- Pt₂Si (P6₃/mmc), at 12 GPa: DFT-PBE mean atomic volume 14 Å^3/atom; vs experimental value: Pt2Si (I4/mmm) at ambient pressure: volume = 15.49 Å³/atom (diffraction)